First-principles data

At the PET-OMat-S (machine-learned potential) level, La₂Ni₃ZnSb₄ (space group P4̄m2, #115) (uniaxial strain ε = -1% along [110]) shows a mean atomic volume of 21.2 Å³ per atom. According to MS-PBEl, Mg₂Au₃Ag₄ (space group C2/m, #12) (10 GPa) has a mean atomic volume of 15.9 Å³ per atom. According to DFT (r2SCAN), InAlPSb (space group P2221) has a mean atomic volume of 27.3 Å³ per atom. According to Stillinger-Weber (force field), Cd5Zn2Se7 (space group R3m) (+1.5% biaxial strain in the (0001) plane) has a mean atomic volume of 26.7 Å³ per atom. According to SevenNet-0 (machine-learned potential), La₂PbHfO₆ (space group R3, #146) has a mean atomic volume of 16.8 Å³ per atom. According to DFT (r2SCAN), SrMoO4 (space group I41/a) (at 16 GPa) has a mean atomic volume of 12.6 Å³ per atom. Measurements on SrMoO4 (I41/a) at ambient pressure find a volume of 14.71 Å³/atom (diffraction). At the N12 level, Hf₄C₂TeSe (space group P6̄m2, #187) shows a mean atomic volume of 15.8 Å³ per atom. According to r²SCAN50, AuRhS₂ (space group P2/c, #13) has a mean atomic volume of 18.1 Å³ per atom. According to PET-OMAD-S+D3(BJ) (machine-learned potential), delafossite YCuO₂ (space group R3̄m, #166) (under biaxial strain of +1% in the (0001) plane) has a mean atomic volume of 15.0 Å³ per atom. According to r²SCAN+D3(BJ), C₂₄H₁₆N₂ (space group P2₁/c, #14) has a mean atomic volume of 9.1 Å³ per atom. Experimentally, C24H16N2 (P21/c) has a volume of 9.37 Å³/atom (113 K, diffraction). At the PET-OMat-S (machine-learned potential) level, NbHfCN (space group R3m, #160) shows a mean atomic volume of 11.7 Å³ per atom. At the DFT (PBEsol) level, cubic GeTe (space group Fm3̄m, #225) (4 GPa) shows a mean atomic volume of 24.2 Å³ per atom. Experiment gives GeTe (Fm-3m) at ambient pressure a volume of 26.81 Å³/atom (diffraction).